[MACE-MPA-0+D3(BJ) (machine-learned potential)] Si2GeO6 (C222): atomic volume = 14.6 Å3/atom
[GGA-PBEsol] ordered RbCaCl2.5Br0.5 (Cmmm): atomic volume = 31.1 Å3/atom
[GGA-PBEsol] WTaGe2Si2 (F222): atomic volume = 14.7 Å3/atom
[PET-OMAD-S (machine-learned potential)] ScAg2 (I4/mmm): atomic volume = 18.0 Å3/atom
[PET-MAD-S 1.6+D3(BJ) (machine-learned potential)] Janus SnSSe (P3m1): atomic volume = 24.4 Å3/atom
[GGA-PBE] Li4Ag4SO3 (Imm2): atomic volume = 15.8 Å3/atom
[GGA-PBE] V (Im-3m): atomic volume = 13.5 Å3/atom [experimental value: volume 13.85 Å³/atom (diffraction)]
[PET-OMat-S (machine-learned potential)] In5AlN6 (P-4m2): atomic volume = 15.0 Å3/atom
[GGA-PBEsol] ordered In0.5Al0.5P0.5Sb0.125As0.375 (Cm): atomic volume = 24.8 Å3/atom
[GGA-PBEsol] NaSrAs (P-62m): atomic volume = 26.5 Å3/atom [experimental value: volume 27.04 Å³/atom (diffraction)]
[AM05] rock-salt AgBr (Fm-3m): atomic volume = 23.3 Å3/atom [experimental value: volume 24.07 Å³/atom (diffraction)]
[GGA-PBEsol] TlBiCl4 (Cmmm): atomic volume = 34.1 Å3/atom